Ta-Ti-Ru compound Ta5Ti2Ru7 [P4/mmm], (001)-plane biaxial strain: -0.75% | DFT-PBEsol | lattice constant a 3.021 Å | lattice constant c 23.02 Å | density 13.49 g/cm³ | mean distance to the nearest neighbour 2.670 Å | shortest distance from Ta to its first shell of neighbours 2.663 Å | longest distance from Ta to its first shell of neighbours 3.409 Å
ordered W0.5Mo0.5S2 [P-6m2], uniaxial strain ε = +1.2% along [0001] | PBE+D3(BJ) | lattice constant a 3.150 Å | lattice constant c 12.25 Å | density 6.440 g/cm³ | mean distance to the nearest neighbour 2.404 Å | shortest distance from W to its first shell of neighbours 2.408 Å | longest distance from W to its first shell of neighbours 2.408 Å
tantalum tungsten carbide (Ta4WC5) [R-3m], (0001)-plane biaxial strain: -1.5% | DFT-PBE | lattice constant a 3.107 Å | lattice constant c 39.07 Å | density 14.76 g/cm³ | mean distance to the nearest neighbour 2.211 Å | shortest distance from C to its first shell of neighbours 2.195 Å | longest distance from C to its first shell of neighbours 2.226 Å
thortveitite-type cadmium pyroarsenate [C2/m] | DFT-PBEsol | lattice constant a 6.983 Å | lattice constant b 9.097 Å | lattice constant c 4.906 Å | density 5.293 g/cm³ | mean distance to the nearest neighbour 1.800 Å | β of the conventional cell 101.6 °; vs experiment: a = 6.945, b = 9.037, c = 4.853 Å (X-ray diffraction, on the paper's own axes)
BaAg2S2 [P-3m1] | DFT-PBEsol | lattice constant a 4.313 Å | lattice constant c 7.142 Å | density 6.021 g/cm³ | mean distance to the nearest neighbour 2.714 Å; vs experiment: a = 4.386, c = 7.194 Å (diffraction)
dysprosium manganese tin germanide (DyMn6Sn4Ge2) [P6/mmm] | DFT-PBE | lattice constant a 5.344 Å | lattice constant c 8.714 Å
W-Mo compound W3Mo4 [R3m] | DFT-PBEsol | lattice constant a 4.441 Å | lattice constant c 19.07 Å | density 14.31 g/cm³ | mean distance to the nearest neighbour 2.719 Å | shortest distance from W to its first shell of neighbours 2.719 Å | longest distance from W to its first shell of neighbours 2.726 Å
hexagonal diamond (carbon) | DFT-PBEsol | lattice constant a 2.498 Å | lattice constant c 4.160 Å | density 3.549 g/cm³ | mean distance to the nearest neighbour 1.534 Å | shortest distance from C to its first shell of neighbours 1.534 Å | longest distance from C to its first shell of neighbours 1.557 Å; vs experiment: a = 2.518, c = 4.183 Å (polycrystal, XRD Rietveld refinement); C (hexagonal, P63/mmc): density = 2.27 g/cm³ (293 K)